First-principles data

With r²SCAN+rVV10, we obtain for Rb2BiSb (P2_12_12_1) a cell volume per atom of 43.5 A^3/atom.
Calculations on CsSc21Te32 (C2/m) with r²SCAN+rVV10 yield a cell volume per atom of 34.4 A^3/atom.
Calculations on Mg7Ni4V4O17 (P-1) with HSE06 hybrid DFT yield a cell volume per atom of 9.7 A^3/atom.
Calculations on Cu2WO4 (P2/c) with r2SCAN meta-GGA yield a cell volume per atom of 12.6 A^3/atom. In the lab, Cu2WO4 (P1) shows a volume of 12.58 Å³/atom (diffraction).